{"formula": "ReCr6Ca4O16", "sg": "C2", "xc": "PBE+U", "atomic volume [Å^3/atom]": 16.2}
{"formula": "Cd3HgTe4", "sg": "R3m", "xc": "PBEsol", "atomic volume [Å^3/atom]": 34.5}
{"formula": "TiFeLiO4", "sg": "Imma", "xc": "PBE+U", "atomic volume [Å^3/atom]": 10.8}
{"formula": "CuInAl", "sg": "Amm2", "xc": "CHGNet 0.3.0 (machine-learned potential)", "remark": "doubtful: it relaxed to a cell whose proportions differ from the given one's by over 8%", "atomic volume [Å^3/atom]": 17.6}
{"formula": "InBiSe2Te", "sg": "R3m", "xc": "PBE+D3(BJ)", "atomic volume [Å^3/atom]": 28.5}
{"formula": "Rh2S3 (rhodium(III) sulfide)", "sg": "R-3c", "case": "at 6 GPa", "xc": "r²SCAN", "atomic volume [Å^3/atom]": 15.8, "measured": "Rh2S3 (Pbcn) at ambient pressure: volume 15.54 Å³/atom (diffraction)"}
{"formula": "Mn3Ga", "sg": "Pm-3n", "case": "+1% uniaxial strain along [111]", "xc": "PET-OMat-S (machine-learned potential)", "atomic volume [Å^3/atom]": 11.7}
{"formula": "Pd", "sg": "I4/mmm", "xc": "EAM (force field)", "remark": "doubtful: it relaxed to a cell whose proportions differ from the given one's by over 8%", "atomic volume [Å^3/atom]": 14.7, "measured": "Pd (Fm-3m): volume 14.71 Å³/atom (diffraction)"}
{"formula": "MoVTe4", "sg": "P2/m", "xc": "rVV10", "remark": "doubtful", "atomic volume [Å^3/atom]": 26.5}
{"formula": "Al2PtRh", "sg": "P4/mmm", "xc": "PBEsol", "atomic volume [Å^3/atom]": 13.7}
{"formula": "NiPtGe", "sg": "Pm", "case": "+1% uniaxial strain along [001]", "xc": "PBEsol", "atomic volume [Å^3/atom]": 13.6}
{"formula": "fcc lanthanum", "xc": "PBEsol", "atomic volume [Å^3/atom]": 34.1, "measured": "volume 37.03 Å³/atom (diffraction)"}
{"formula": "VTaC2", "sg": "R-3m", "xc": "PBE", "atomic volume [Å^3/atom]": 10.2}
{"formula": "FeAgGe2O6", "sg": "C222", "xc": "PBE+U", "atomic volume [Å^3/atom]": 17.1}
{"formula": "Al3Ga2ScN6", "sg": "P3m1", "xc": "PBE", "atomic volume [Å^3/atom]": 11.7}
{"formula": "Hf3CN2", "sg": "P21/m", "case": "-2% biaxial strain in the (001) plane", "xc": "PBEsol", "atomic volume [Å^3/atom]": 11.3}
{"formula": "L21-AlNi2Ti", "xc": "PW91", "atomic volume [Å^3/atom]": 12.8}
{"formula": "HfGe", "sg": "Fm-3m", "xc": "PBEsol", "atomic volume [Å^3/atom]": 19.5}
{"formula": "hcp silver", "xc": "revTPSS", "atomic volume [Å^3/atom]": 16.7, "measured": "volume 17.81 Å³/atom (diffraction)"}
{"formula": "MoWGe2Si2", "sg": "Cmmm", "xc": "PET-OMAD-S (machine-learned potential)", "atomic volume [Å^3/atom]": 14.1}
{"formula": "19H-silicon carbide", "sg": "P3m1", "case": "+0.5% biaxial strain in the (10-10) plane", "xc": "PBE", "atomic volume [Å^3/atom]": 10.6, "measured": "unstrained SiC (P3m1): volume 10.34 Å³/atom (diffraction)"}
{"formula": "GdNiGa2", "sg": "Cmmm", "xc": "PBE", "atomic volume [Å^3/atom]": 18.6}
{"formula": "Mg3Sb2P4", "sg": "P-43m", "case": "+3.6% biaxial strain in the (001) plane", "xc": "PBEsol", "atomic volume [Å^3/atom]": 26.0}
{"formula": "ZnSnS2", "sg": "P4/nmm", "case": "at 2 GPa", "xc": "rev-vdW-DF2", "atomic volume [Å^3/atom]": 22.7}
{"formula": "CrSBr (chromium sulfide bromide)", "sg": "Pmmn", "case": "no spin", "xc": "rev-vdW-DF2", "atomic volume [Å^3/atom]": 18.5}
{"formula": "Sn2Au", "sg": "Fm-3m", "xc": "r²SCAN", "atomic volume [Å^3/atom]": 25.3, "measured": "Sn2Au (Pbca): volume 23.72 Å³/atom (diffraction)"}
{"formula": "TiSnPb2O6", "sg": "P4mm", "case": "+1% biaxial strain in the (001) plane", "xc": "PBEsol", "atomic volume [Å^3/atom]": 13.3}
{"formula": "Cr2ZnTe4", "sg": "Fd-3m", "xc": "PBE", "atomic volume [Å^3/atom]": 26.7}
{"formula": "CdMgH3F", "sg": "Amm2", "xc": "r²SCAN", "atomic volume [Å^3/atom]": 11.5}
{"formula": "trigonal tellurium", "sg": "P3121", "xc": "r2SCAN+D3(BJ)", "atomic volume [Å^3/atom]": 33.9, "measured": "volume 33.99 Å³/atom (diffraction)"}
{"formula": "AlGaSc2N4", "sg": "P3m1", "case": "-3% biaxial strain in the (0001) plane", "xc": "PBEsol", "atomic volume [Å^3/atom]": 12.1}
{"formula": "MgCdSSe", "sg": "R3m", "xc": "PBEsol", "atomic volume [Å^3/atom]": 25.3}